Simulation summary

## LaNi2P2 (I4/mmm), +2% uniaxial strain along [110]
PET-MAD-S 1.6 (machine-learned potential) results
remark: doubtful: it relaxed to a cell whose proportions differ from the given one's by over 8%
atomic volume: 15.9 Å^3/atom
experiment: unstrained LaNi2P2 (I4/mmm): volume 15.47 Å³/atom (diffraction)

## Pb2ZrSnO6 (Pmm2), (010) plane strained biaxially by +2.4%
PET-OMAD-S (machine-learned potential) results
atomic volume: 14.5 Å^3/atom

## carborundum (P3m1), +2% [0001] uniaxial strain
GFN1-xTB (tight binding) results
atomic volume: 11.4 Å^3/atom
experiment: unstrained SiC (R3m): volume 10.33 Å³/atom (diffraction)

## AlB3N3Sb (Pmm2)
PBE+D3(BJ) results
atomic volume: 18.1 Å^3/atom